DFT results

1. Cs2Ni3S4 (Fmmm), (110) surface, 5.0 Å film: hybrid DFT (HSE06) maximum spin magnetic moment on a single atom 0.933 Bohr magnetons
2. Sr$_{4}$RhAg (No. 15), (110)-oriented surface, 14.3 Å film: PET-OMAD-S (machine-learned potential) surface energy 0.33 J m⁻²
3. Sc$_{3}$Cu$_{2}$ (No. 123): r²SCAN+D3(BJ)-ATM (remark: doubtful: it includes the strain energy of another functional's geometry) ΔH$_{f}$ -0.21 eV per atom
4. Mg$_{2}$Pt$_{5}$Sb (No. 55), neutral magnesium antisite on the antimony site (MgSb), 32-atom cell, from the pure elements: r²SCAN+SOC (remark: doubtful: it includes the strain energy of another functional's geometry) energy of formation -1.34 eV
5. ScHfPt (No. 62): r²SCAN+rVV10 density of states within about 0.4 eV of the Fermi energy 0.628 states/eV per atom
6. HfNbTi$_{3}$C$_{5}$ (No. 107), (110)-oriented surface, 6.6 Å film: DFT (PBEsol) surface energy 1.76 J m⁻²
7. Sr$_{2}$HFCl$_{2}$ (No. 115), sulfur-on-chlorine substitution (SCl), 1 in 16: r²SCAN+D3(BJ)-ATM net spin magnetic moment per cell 1 Bohr magnetons, maximum spin magnetic moment on a single atom 0.670 Bohr magnetons
8. GeSi$_{3}$C$_{3}$Sn (No. 5), neutral tin antisite on the silicon site (SnSi) (next to 2 C), 32-atom cell, from the pure elements: DFT (PBEsol) energy of formation 2.10 eV
9. chalcopyrite CuBS$_{2}$: DFT (LDA) calculated largest energy gap near the Fermi level 1.719 eV, calculated electronic gap between occupied and empty levels 1.719 eV [lab value: optical gap = 3.61 eV (at an unstated temperature, by diffuse reflectance, on a powder)]
10. CoPd3Ni3 (Imm2): DFT (r2SCAN) density of states within about 0.4 eV of the Fermi energy 0.995 states/eV per atom, spin polarisation of the electronic states near the Fermi level -74.49 %, maximum spin magnetic moment on a single atom 2.161 Bohr magnetons
11. MgMnPd$_{6}$ (No. 107), neutral magnesium vacancy (VMg), 32-atom cell: DFT (r2SCAN) (remark: doubtful) net spin magnetic moment per cell 22.49 Bohr magnetons
12. YScAs (P4/nmm), (101) surface, 14.4 Å film: DFT (PBEsol) work function Φ 2.85 eV
13. scheelite HfGeO$_{4}$: DSH calculated largest energy gap near the Fermi level 7.432 eV, calculated electronic gap between occupied and empty levels 7.432 eV
14. Ba$_{3}$NiO$_{4}$ (No. 167): DFT (PBEsol) maximum spin magnetic moment on a single atom 1.231 Bohr magnetons
15. BaTi$_{5}$O$_{11}$ (No. 14), neutral titanium vacancy (VTi) (site 3 of 5), 68-atom cell: DFT (r2SCAN) calculated largest energy gap near the Fermi level 1.735 eV, calculated electronic gap between occupied and empty levels 0.829 eV
16. WMo$_{3}$SSe$_{7}$ (No. 6), neutral molybdenum vacancy (VMo) (site 2 of 3), 24-atom cell: DD-PBE0 (remark: doubtful) calculated largest energy gap near the Fermi level 0.448 eV, calculated electronic gap between occupied and empty levels 0.448 eV
17. SrGeF6 (R-3m), (11-20) surface, 3.6 Å film: hybrid DFT (HSE06) mean nearest-neighbour distance 1.894 Å, film thickness t from the outermost nuclear positions 2.473 Å, minimum atomic pair distance r$_{min}$ 1.799 Å
18. IrSb2 (P21/c), (001) surface, 9.1 Å film: hybrid DFT (HSE06) calculated energy band gap 0.00 eV [lab value: bulk IrSb2 (P21/c): band gap = 0.98 eV (polycrystal, from high-temperature transport measurements)]
19. LaRh$_{2}$ (No. 194), (10-10)-oriented surface, 9.3 Å film: hybrid DFT (HSE06) density of states within about 0.2 eV of the Fermi energy 0.486 states/eV per atom
20. VPd$_{2}$ (No. 71), (100)-oriented surface, 4.0 Å film: DFT (PBEsol) calculated energy band gap 0.00 eV
21. MoWSb$_{3}$ (No. 8): PET-MAD-S 1.6 (machine-learned potential) cell volume per atom 21.4 Å^3/atom
22. MgSc$_{2}$SnO$_{6}$, (10-10) slab, about 9 Å thick (on the ordered crystal's own axes), with In for the outermost Sc: SOGGA VBM depth below vacuum 5.82 eV
23. Fe$_{2}$Co$_{3}$Pt$_{3}$ (No. 47), copper-on-iron substitution (CuFe), 1 in 8: DFT (PBEsol) density of states within about 0.4 eV of the Fermi energy 1.046 states/eV per atom, spin polarisation of the electronic states near the Fermi level -36.97 %, net spin magnetic moment per cell 43.88 Bohr magnetons, maximum spin magnetic moment on a single atom 2.877 Bohr magnetons
24. La$_{8}$Rh$_{5}$Co (No. 82), silver-on-rhodium substitution (AgRh) (site 1 of 2), 1 in 10: DFT (PBEsol) density of states within about 0.4 eV of the Fermi energy 0.619 states/eV per atom
25. Sc$_{6}$Se$_{2}$S$_{3}$ (No. 12): SCAN+rVV10 (remark: doubtful: it includes the strain energy of another functional's geometry) ΔH$_{f}$ -1.83 eV per atom
26. NiPtBi$_{2}$ (No. 164): PET-OMat-S (machine-learned potential) (remark: without LO-TO splitting) highest Γ-point phonon frequency 195 cm-1
27. tetragonal YNbO$_{4}$ (No. 88), iridium-on-niobium substitution (IrNb), 1 in 8: DFT (r2SCAN) a-axis length 5.193 Å, unit-cell edge length c 10.98 Å, average bond length at the dopant site (4 nearest neighbors) 1.877 Å, change in average atomic volume -0.166 %
28. RhNi2Zn3 (P4/mmm), Co substituting for Ni, 1 in 8: DFT (r2SCAN) substitution energy E$_{sub}$ 0.78 eV
29. Co$_{3}$Si (No. 194), tungsten-on-silicon substitution (WSi), 1 in 6: hybrid DFT (HSE06) substitution energy E$_{sub}$ 1.93 eV
30. NbW$_{2}$Ge$_{2}$Si$_{4}$ (No. 107): DFT (PBEsol) lowest zone-center optical phonon frequency (negative if imaginary) 106.6 cm-1
31. V4Pd (Fmmm): r²SCAN+D3(BJ)-ATM cell volume per atom 13.4 Å^3/atom
32. Mg$_{2}$Sc$_{2}$Pt$_{3}$ (No. 166), (11-20)-oriented surface, 9.1 Å film: DFT (LDA) density of states within about 0.2 eV of the Fermi energy 0.542 states/eV per atom